Computed values

We ran PBEsol on r2SCAN+rVV10 geometries on neodymium-doped TiO2 anatase (2 Nd in place of titanium and 1 vacant oxygen site in 8 formula units) (lowest-energy configuration found, zero stress, space group P1, axes of the ideal anatase cell with a ≤ b) (remark: not checked against measurements; the anatase cell is probably only metastable; the anatase cell is partly reconstructed) and found that its mean Born effective charge of Ti along a is 5.43 e, its mean Born effective charge of Ti along b is 4.86 e, its mean Born effective charge of Ti along c is 4.73 e, its mean Born effective charge of Nd along a is 4.50 e, its mean Born effective charge of Nd along b is 4.12 e and its mean Born effective charge of Nd along c is 4.62 e. When the gas-phase dissociative electron attachment e⁻ + BHMe → BH + CH3⁻ is calculated with ωB97M-V//ωB97X-D3(BJ) (remark: not checked against measurements), the thermochemical threshold energy at 0 K is 3.51 eV. We ran optB88-vdW//rev-vdW-DF2 on the decomposition of chemisorbed or physisorbed CH2N to surface-bound HCN and H on Ni/Si-terminated NiSi(111) (remark: the same calculation in rev-vdW-DF2 missed its lab check) and found that its activation barrier from the adsorbed reactant is 1.43 eV. We ran hybrid DFT (HSE06) on polar orthorhombic (Pca21) Hf0.5Zr0.5O2 with La on 3.12% of the cation sites and F on 1.56% of the anion sites (stress-free, one quasi-random Zr16Hf15LaO63F cell, single domain, axis 1 the long one and 3 along the polarization as counted from fluorite) (remark: not checked against measurements) and found that its elastic constant C11 is 345 GPa, its elastic constant C22 is 402 GPa, its elastic constant C33 is 392 GPa, its elastic constant C23 is 132 GPa, its elastic constant C13 is 100 GPa and its elastic constant C12 is 135 GPa. When polar o-Hf0.25Zr0.75O2 with 6.25% of the cations replaced by Ce (unstressed, disorder represented by a single Zr23Hf7Ce2O64 quasirandom cell) is calculated with DFT (r2SCAN) (remark: not checked against measurements), the mean optical permittivity is 5.09. When high-temperature V3O5 in C2/c, #15 is calculated with r2SCAN+rVV10//rev-vdW-DF2 (remark: open d shells are described poorly without a U; only collinear orders in a small cell were searched), the net magnetic moment per formula unit is 5 μB and the largest atomic moment is 1.69 μB. Measurements on V3O5 (P2/c) find an ordered moment of 1.28 μB (for V, the largest among four V sites, at 1.5 K, by neutron diffraction, on a powder). We ran HSE06 on r2SCAN geometries on an O atom (bonded to 2 In, 1 Ga and 1 Zn; 2.75 Å from the defect) at an O vacancy holding one H (charge +1; as H on metal; the missing O was bonded to 2 In and 1 Ga; nearest metals Ga at 1.9 Å, In at 2.1 Å, In at 2.7 Å, In at 3.5 Å and In at 3.6 Å) in amorphous InGaZnO4 (remark: such values missed their lab check; a learned potential made the glass) and found that its quadrupole coupling C_Q of ¹⁷O is 2.58 MHz. We ran optB88-vdW//rev-vdW-DF2 on splitting of MoO(CH2CHCH2)* into co-products MoO* and CH2CHCH2* on the (110) face of molybdenum (remark: the same calculation in rev-vdW-DF2 missed its lab check; no saddle, as the path falls straight to the products) and found that its energy of the proposed path's top above the adsorbed reactant is 1.18 eV. We ran rev-vdW-DF2 on c-[C(C(CH2)2)CH(O)CHC(CH)CHCH]* + O* → c-[C(C(CH2)2)CH(O)CHC(C)CHCH]* + OH* on Ru(0001) and found that its C-H distance in the transition state (breaking bond) is 1.49 Å, its H-O distance in the transition state (forming bond) is 1.26 Å, its magnitude of the transition state's imaginary frequency (rigid slab) is 1611 cm-1, its net Bader charge on the adsorbate in the transition state is -2.07 e and its zero-point correction to the forward barrier is -0.14 eV. When the gas-phase reaction [Ag(NEt2)]2 → 2 Ag(NEt2) is calculated with PBE0-D3(BJ) (remark: not checked against measurements), the dissociation enthalpy at 298 K is 193.7 kJ/mol and the reaction entropy at 298 K and 1 bar is 205 J/(mol K). When SiH2I2 adsorbate on NH2/NH-terminated β-Si3N4(0001) (6.0 NH2 nm⁻², 6.0 NH nm⁻²) (associative (non-dissociative) adsorption at 0.67 nm⁻²) is calculated with HSE06-D3//r2SCAN+rVV10 (remark: not checked against measurements), the adsorption energy (negative if bound) is -0.89 eV. When Pt on a lattice site (Pt_W) in W is calculated with DFT-PBEsol (remark: this method missed its lab check), the change in formation energy at a hydrostatic volume change of -1.5% is -10 meV, the change in formation energy at a hydrostatic volume change of +1.5% is 7 meV, the change in formation energy at -2% biaxial strain in the (110) plane is -38 meV, the change in formation energy at +2% biaxial strain in the (110) plane is -11 meV, the change in formation energy at -1% strain under uniaxial stress along [100] is -15 meV and the change in formation energy at +1% strain under uniaxial stress along [100] is -10 meV. When a Zn atom (bonded to 4 O; 3.90 Å from the defect) at an O vacancy (charge 0; the missing O was bonded to 1 In and 3 Zn; nearest metals In at 1.5 Å, Zn at 1.8 Å, Zn at 1.9 Å, Zn at 2.6 Å and Zn at 3.0 Å) in a-InGaZnO (In:Ga:Zn = 5:1:6) is calculated with DFT (r2SCAN) (remark: such values missed their lab check; a learned potential made the glass), the quadrupole coupling C_Q of ⁶⁷Zn is 26.3 MHz and the field-gradient asymmetry η is 0.50. When a 5-layer stack of GaSe in AbbA BccB AbbA BccB AbbA stacking (sites lettered from the bottom, anions in capitals) is calculated with r2SCAN+rVV10, the spacing between the facing atomic planes of layers 1 and 2 (from the bottom) is 3.303 Å, the spacing between the facing atomic planes of layers 2 and 3 (from the bottom) is 3.295 Å, the spacing between the facing atomic planes of layers 3 and 4 (from the bottom) is 3.295 Å and the spacing between the facing atomic planes of layers 4 and 5 (from the bottom) is 3.303 Å. We ran PBE0-D3(BJ)//ωB97X-D3(BJ) on the gas-phase dissociation SnMe2(OH)2 → SnMe2(OH) + OH (remark: not checked against measurements) and found that its bond dissociation energy at 0 K is 3.90 eV. When the gas-phase reaction InCl(OiPr)2 → InCl(OiPr) + OiPr is calculated with PBE0-D3(BJ), the In-O distance to the leaving ligand in the reactant is 1.976 Å, the total Wiberg-Mayer bond order to the leaving ligand is 0.78, the relaxed force constant of the bond that breaks is 287 N/m, the Bader charge on the leaving ligand in the reactant is -0.59 e and the electronic dissociation energy to unrelaxed fragments is 293 kJ/mol. We ran r2SCAN+rVV10//rev-vdW-DF2 on *Si2Cl6 → *SiCl2SiCl3 + *Cl on CoSi2(111) (Si-terminated) (remark: not checked against measurements) and found that its reaction energy (each species adsorbed separately) is -1.08 eV. When an O atom (bonded to 4 Zn; 3.68 Å from the defect) at an O vacancy (charge 0; the missing O was bonded to 1 In and 4 Zn; nearest metals Zn at 1.7 Å, Zn at 1.7 Å, In at 2.3 Å, Zn at 2.3 Å and Zn at 2.4 Å) in amorphous ternary oxide containing indium and zinc in a mole ratio of 1 to 5 is calculated with DFT (r2SCAN) (remark: such values missed their lab check; a learned potential made the glass; it may ionize in a larger cell), the quadrupole coupling C_Q of ¹⁷O is 3.45 MHz and the field-gradient asymmetry η is 0.61. When an O atom (bonded to 1 In and 4 Zn; 2.58 Å from the defect) at an O vacancy holding one H (charge -1; as H on metal; the missing O was bonded to 2 In and 2 Zn; nearest metals Zn at 1.8 Å, In at 2.0 Å, In at 2.3 Å, Zn at 2.4 Å and Zn at 3.3 Å) in amorphous ternary oxide containing indium and zinc in a mole ratio of 1 to 3 is calculated with DFT (r2SCAN) (remark: not checked against measurements; a learned potential made the glass; it may ionize in a larger cell; metals trap two of the electrons, and in HSE06 such forms are almost never as stable as charge +1; without the cell's charged background, about 0.2 eV higher per unit of positive charge; with the core hole its sign may differ), the initial-state O 1s binding-energy shift (relative to its element's mean in the defect-free film) is 0.00 eV and the initial-state O 1s binding-energy shift (relative to the same atom without the defect) is 0.15 eV. We ran rev-vdW-DF2//r2SCAN+rVV10 on the etch step SF6(g) → 2 F (each on 2 Cu) + SF4 (on 1 Cu), where the SF4 is held only through its F, with no bond from its S to the surface (SF6 breaking its S-F bond) on bare Cu(110) (1.08 nm² cell) (remark: not checked against measurements) and found that its activation barrier (from the adsorbed state) is 0.01 eV, its transition-state energy (relative to the separated reactants) is -0.15 eV, its reverse barrier is 2.80 eV and its overall barrier (largest rise from any state to a later one) is 0.01 eV. When the intrinsic-type stacking fault on the (111) plane of GaSb in F-43m, #216 (biaxially compressed by 2% in the plane, recurring with a period of 50 Å) is calculated with HSE06 on r2SCAN geometries (remark: not checked against measurements; a shift away from the gap comes only from the repetition), the calculated band gap narrowing is 0.002 eV, the valence band edge relative to the perfect crystal's is 0.024 eV and the conduction band edge relative to the perfect crystal's is 0.022 eV. We ran HSE06 on r2SCAN geometries on an extra Ru atom in hydrogenated amorphous silicon nitride (SiN:H) with 20% H (charge 0, mean over cells' lowest sites) (remark: not checked against measurements; the glass is a bond-switching model; the glass settled further in some cells) and found that its solution energy (against a free Ru atom) is -3.63 eV. When N-doped amorphous In-Ga-O (one N_O, In:Ga = 2:1) is calculated with HISS (remark: a learned potential made the glass; not checked against measurements, and a related check on crystals missed), the standard deviation over sites of the transition level (+1/-1) is 0.28 eV and the standard deviation over sites of the transition level above valence band (+1/-1) is 0.24 eV. When Cl_Co in CoAl(110) (Al/Co-terminated, site depth 2.1 Å) (Cl displaced from the lattice site after relaxation) is calculated with rev-vdW-DF2, the height of Cl above the clean surface's top atoms is -1.31 Å, the displacement of Cl from the lattice site is 0.99 Å, the distance from Cl to the nearest Co is 2.32 Å, the distance from Cl to the nearest Al is 2.40 Å, the Bader charge of Cl is -1.00 e and the largest displacement of a host atom is 0.85 Å.